Simulation summary

PtTi (P213) was studied in EAM (force field), where its atomic volume equals 16.6 A^3/atom. Experimentally, PtTi (Pm-3m) has a volume of 16.26 Å³/atom (diffraction).